V₂CN in No. 156, keeping the Ta₂CN lattice by r²SCAN => density of states N(E) averaged over approximately EF ± 0.2 eV 0.693 states/eV per atom, average Fermi velocity 1.479 10⁵ m/s, spin polarization near the Fermi level 99.88 %, largest local magnetic moment (spin contribution) 1.701 μ_B
AlNi in No. 65 by HISS => mean atomic volume 14 Å^3/atom; vs experiment: AlNi (Pm-3m): volume 11.96 Å³/atom (diffraction)
Heusler HfPd₂Sn, under biaxial strain of -0.8% in the (001) plane by r²SCAN => volumetric mass density 11.99 g/cm³, mean nearest-neighbour distance 2.842 Å, smallest first-neighbour distance of hafnium 2.842 Å, distance from Hf to its farthest first-shell neighbor 2.842 Å, lattice strain Δd/d0 of the (001) planes 1.726 %
Ta₃NbCr₂ in No. 123, keeping the Ta₃NbMo₂ lattice by GGA-PBEsol => lowest optical phonon frequency at Γ (imaginary shown as negative) 43.10 1/cm
Si₂O₃ in No. 14 by GGA-PBEsol => lowest optical phonon frequency at Γ (imaginary shown as negative) -114.1 1/cm
CsIBr₂ in No. 166 by HSEsol => theoretical band gap 2.9 eV
AlBAs₂ in No. 115, under biaxial strain of +0.75% in the (001) plane by PET-MAD-S 1.6 (machine-learned potential) => lowest optical phonon frequency at Γ (imaginary shown as negative) 92.02 1/cm
WRuCo₂ in No. 123 by r²SCAN => lowest optical phonon frequency at Γ (imaginary shown as negative) 131.1 1/cm